DFT results

rock salt calcium telluride by AM05 => E_f -1.62 eV/atom; vs lab value: formation enthalpy -65 kcal/mol (NaCl type, 298 K)
scheelite strontium tungstate (No. 88) by HSE06+D3 => E_f -2.69 eV/atom; vs lab value: formation enthalpy -1639 kJ/mol (298 K, Barin's thermochemical tables)
rock salt praseodymium arsenide by r2SCANh => E_f -1.84 eV/atom; vs lab value: formation enthalpy -73.4 kcal/mol, or -1.59 eV/atom (NaCl structure)
BiMg2VO6 (Pnma) by B3LYP => E_f -2.52 eV/atom
lanthanum oxytelluride (No. 139) by r2SCAN0 => E_f -3.42 eV/atom
YNaTe₄O₁₀ (No. 133) by BLYP => E_f -1.57 eV/atom
cesium hexaiodostannate double perovskite by MS2 => E_f -0.98 eV/atom
cesium arsenide (No. 185) by revPBE => E_f -0.20 eV/atom
hexagonal Pd2Ge (P-62m) by PBE+D3 => E_f -0.58 eV/atom
ruthenium diselenide (No. 205) by OFR2 => E_f -0.51 eV/atom; vs lab value: formation enthalpy -38.6 kcal/mol (298 K)
Ba2CoWO6 (Fm-3m) by B3LYP => E_f -2.64 eV/atom
B2 RhGd by optB86b-vdW => E_f -0.79 eV/atom; vs lab value: formation enthalpy -140 kJ/mol, or -0.75 eV/atom (298 K, high temperature calorimetry)
tantalum(V) nitride (No. 63) by PBE0 => E_f -1.16 eV/atom; vs lab value: formation enthalpy -849.8 kJ/mol (powder, high-temperature oxide melt drop solution calorimetry)
Ag8SnSe6 (Pmn21) by vdW-DF3-opt2 (remark: it relaxed far from the starting structure) => E_f -0.11 eV/atom; vs lab value: formation enthalpy -320.4 kJ/mol (EMF with Ag4RbI5 solid electrolyte)
chalcopyrite cadmium tin phosphide (No. 122) by rev-vdW-DF2 => E_f -0.09 eV/atom; vs lab value: formation enthalpy -89.8 kJ/mol
tetragonal silver thiogallate by optB86b-vdW => E_f -0.52 eV/atom; vs lab value: formation enthalpy -302.8 kJ/mol (298 K, EMF)
dichromium nitride (No. 162) by PET-OMat (a learned potential that was trained on PBE), at its own relaxed structure and not DFT's => E_f -0.40 eV/atom; vs lab value: formation enthalpy -25.2 kcal/mol, or -0.364 eV/atom (hexagonal)
α-zirconium monosilicide (No. 62) by r2SCANh => E_f -1.01 eV/atom; vs lab value: formation enthalpy -37 kcal/mol (FeB type, 298 K)
galaxite (manganese aluminate) by vdW-DF3-opt2 => E_f -2.76 eV/atom; vs lab value: formation enthalpy -2100 kJ/mol (298 K)
NaCl-type ytterbium telluride by DFT-r2SCAN => E_f -1.77 eV/atom
neodymium tetraboride (No. 127) by HSEsol => E_f -0.63 eV/atom; vs lab value: formation enthalpy -266 kJ/mol (give or take 0.016, at 298 K)
monoclinic barium orthotitanate by PBE0 => E_f -3.15 eV/atom; vs lab value: formation enthalpy -2233.4 kJ/mol (monoclinic, 298 K)
alpha′-V₂NaO₅ by DFT-PBE => E_f -2.36 eV/atom
monoclinic nickel diphosphide (No. 15) by BEEF-vdW => E_f -0.34 eV/atom; vs lab value: formation enthalpy -129 kJ/mol (powder, thermochemical tables)